{"formula": "rhombohedral Cu3FK2S2", "sg": "R-3m", "xc": "r2SCAN+rVV10", "E_form [eV atom⁻¹]": -1.1}
{"formula": "Zr4B2BiS", "sg": "P-6m2", "xc": "r²SCAN", "E_form [eV atom⁻¹]": -1.0}
{"formula": "corundum-type O3V2", "xc": "r²SCAN", "E_form [eV atom⁻¹]": -2.7, "lab value": "formation enthalpy -1238 kJ/mol (Al2O3 type)"}
{"formula": "LiBr", "sg": "P63/mmc", "xc": "r²SCAN", "E_form [eV atom⁻¹]": -1.7, "lab value": "LiBr (Fm-3m): formation enthalpy -83.7 kcal/mol, or -1.81 eV/atom (single crystal, 298 K)"}
{"formula": "triclinic Bi8O28Ti5Zr3", "sg": "P1", "xc": "r2SCANh", "E_form [eV atom⁻¹]": -2.5}
{"formula": "trigonal Ga3HN3Na", "sg": "P3m1", "xc": "HSE06", "E_form [eV atom⁻¹]": -0.4}
{"formula": "monoclinic B2Cs2O12RbTa3", "sg": "Cm", "xc": "PBE0", "E_form [eV atom⁻¹]": -2.7}
{"formula": "trigonal Ca2NNa", "sg": "P-3m1", "xc": "r2SCAN+rVV10", "E_form [eV atom⁻¹]": -0.7}
{"formula": "hexagonal PbPt", "sg": "P63/mmc", "xc": "r²SCAN", "E_form [eV atom⁻¹]": -0.3, "lab value": "formation enthalpy -69.39 kJ/mol, or -0.3596 eV/atom (high-temperature direct synthesis calorimetry)"}
{"formula": "triclinic CuF3Li6O6V2", "sg": "P-1", "xc": "r2SCAN+U", "E_form [eV atom⁻¹]": -2.5}
{"formula": "trigonal Nb2O6Pb", "sg": "P-31c", "xc": "r²SCAN", "E_form [eV atom⁻¹]": -2.6}
{"formula": "rhombohedral BrLuO", "sg": "R-3m", "xc": "r2SCAN+rVV10", "E_form [eV atom⁻¹]": -3.2}
{"formula": "tetragonal B6Ba4Be2Cl2INaO18Zr2", "sg": "P42nm", "xc": "PBEsol", "E_form [eV atom⁻¹]": -2.7}
{"formula": "monoclinic AsCuNa2S4", "sg": "C2", "xc": "r²SCAN", "E_form [eV atom⁻¹]": -0.7}
{"formula": "CdZnAs4", "sg": "Pc", "xc": "r2SCAN+rVV10", "E_form [eV atom⁻¹]": -0.1}
{"formula": "BiRhSe", "sg": "P213", "xc": "r2SCAN+rVV10", "E_form [eV atom⁻¹]": -0.5}